Calculated properties

[r2SCAN+U] MnCrO₄ (#63): atomic volume = 12.7 Å3/atom; vs experiment: volume 12.84 Å³/atom (298 K, diffraction)
[r2SCAN meta-GGA] BeAlON (#164): bulk modulus K = 243 GPa
[DFT (PBE)] Ni₂Mn₅O₁₂ (#2): density = 5.07 g/cm3, ΔE vs. competing phases = 25 meV atom⁻¹
[r2SCAN+U] MnCr₂WO₈ (#71): ΔEf = -2.15 eV/atom
[HSEsol] Na₄InBr₅ (#87): calculated band gap = 3.10 eV
[DFT (PBE)] Cr₃N₂ (#139): density = 6.54 g/cm3, ΔE vs. competing phases = 95 meV atom⁻¹, atomization energy per atom = 4.93 eV/atom, DOS(EF) = 0.69 per eV per atom
[r2SCAN meta-GGA] CrN (F-43m): net spin moment = 1.06 μ_B/atom
[r2SCANh] SrAc₂SeF₆ (#164): calculated lowest direct bandgap = 4.72 eV, density = 6.82 g/cm3, ΔE vs. competing phases = 13 meV atom⁻¹
[GW (G₀W₀@r2SCAN)] Ca₃InGeI₅ (#156), start: r²SCAN: calculated band gap = 1.43 eV
[DFT (PBEsol)] Cd₂SnS₄ (#74), compare: mixture: V_PBEsol = 22.82 Å3/atom, formation energy calculated with the PBEsol functional = -0.509 eV/atom
[r2SCAN+U+rVV10] Cs₃Hg₂MnCl₉ (#166): atomic volume = 29.4 Å3/atom
[r2SCAN meta-GGA] ScCu4In (F-43m): density = 7.97 g/cm3, ΔE vs. competing phases = -62 meV atom⁻¹, atomization energy per atom = 3.97 eV/atom, DOS(EF) = 0.07 per eV per atom
[r2SCAN meta-GGA] LiPO3 (I-42d): density = 2.51 g/cm3, ΔE vs. competing phases = 34 meV atom⁻¹, atomization energy per atom = 5.12 eV/atom; vs experiment: LiPO3 (monoclinic, P2/c): density 2.461 g/cm³
[DFT (PBE)] Sc3SnB4 (P-6m2): atomic volume = 13.2 Å3/atom
[r2SCAN meta-GGA] Ta₄Ni₂C₃ (#123): density = 13.65 g/cm3, ΔE vs. competing phases = 134 meV atom⁻¹, atomization energy per atom = 7.57 eV/atom, DOS(EF) = 0.59 per eV per atom
[HSE06 hybrid DFT] Al₃BC₃ (#194): calculated lowest direct bandgap = 3.23 eV
[DFT (PBE)] LiSrAlF₆ (#216): ΔEf = -3.52 eV/atom
[r2SCAN meta-GGA] Li₁₁Fe₄N₈ (#5): atomic volume = 9.4 Å3/atom
[r2SCAN meta-GGA] TiTa2VC4 (I4/mmm): net spin moment = 0.00 μ_B/atom
[r2SCAN+rVV10] K2CuNiCl6 (P21/c): maximum atomic magnetic moment μ_max = 1.49 Bohr magnetons, saturation magnetization = 0.00 T, energy by which FM order is favored over the best competing order = -88.6 meV per magnetic atom
[r2SCAN+U] Cs₂CoO₃ (#12): atomic volume = 22.2 Å3/atom
[r2SCAN meta-GGA] CaAu₂GaAl (#129): net spin moment = 0.00 μ_B/atom
[r2SCAN+rVV10] BiSCl (#186): ΔEf = -0.78 eV/atom; vs experiment: BiSCl (Pnma): formation enthalpy -207.5 kJ/mol (powder, 298 K, decomposition pressure measurements)
[r2SCAN+U] KV2O4 (P21/m): ΔEf = -2.43 eV/atom
[DFT (PBE)] KPtTl (#194): atomic volume = 31.4 Å3/atom
[r2SCAN meta-GGA] IrSi₃P₃ (#36): density = 5.23 g/cm3, atomization energy per atom = 4.95 eV/atom
[r2SCAN meta-GGA] RhOF (#14): calculated lowest direct bandgap = 0.90 eV
[G₀W₀@r2SCAN] K₃P (#194), start: r²SCAN: minimum direct gap from r²SCAN-based G₀W₀ = 1.17 eV, energy difference between the lowest direct and fundamental quasiparticle gaps (G₀W₀, r²SCAN starting point) = 0.06 eV
[r2SCAN+U with independent particles and r2SCAN+U's gap, where absorption reaches 1 per μm] NaFeO2 (Fd-3m), gap: own, wavelength: 589, thickness: 500 (remark: by direct transitions alone, 0.22 eV above the indirect gap): optical absorption edge taken at α = 1 μm⁻¹ = 2.19 eV
[HSE06 hybrid DFT] Ba₂AcSbO₆ (#148): calculated band gap = 5.48 eV
[r2SCAN meta-GGA] Sc4Ni2InSi4 (C2/m): atomic volume = 16.5 Å3/atom
[r2SCAN+U] AgMnF4 (P21/c) (remark: the magnetic order is undecided): net spin moment = 0.67 μ_B/atom